First-principles data

rock-salt ScS [Fm-3m], (110) surface, 9.1 Å film | LDA | mean density of states in a window of roughly ±0.2 eV centred on E_F 0.748 states/eV per atom
SnHfIn2Cu2O8 [Imm2, orthorhombic] | r²SCAN | mean density of states in a window of roughly ±0.4 eV centred on E_F 0.221 states/eV per atom | near-E_F spin polarization -64.61 % | largest on-site spin moment 0.166 μB
In2SeS [P3m1, trigonal], 2D sheet, 2 monolayers | HSE06 | CBM depth below vacuum 4.17 eV
AgTi2 [I4/mmm, tetragonal] | MACE-MPA-0 (machine-learned potential) | ΔH_f -0.07 eV/atom [measured: formation enthalpy -0.02384 eV/atom (powder, direct synthesis calorimetry)]
Al3GaScYN6 [C2, monoclinic] | PET-MAD-S 1.6 (machine-learned potential) | bulk modulus B_0 218 GPa
MoWSe4 [Pmma, orthorhombic], 2D sheet, 4 monolayers | PBE+D3(BJ) | mean nearest-neighbour (NN) spacing 2.530 angstrom | z_max − z_min of the atomic positions 22.55 angstrom | average spacing between neighboring layers 6.396 angstrom
Cu2WS2Se2 [P2] | LDA | theoretical band gap E_g 1.03 eV
cubic lutetium oxide, neutral Lu monovacancy (site 2 of 2), O-rich environment, 40 atoms per supercell | PBE+D3(BJ) (remark: doubtful: it includes the strain energy of another functional's geometry) | formation enthalpy 4.10 eV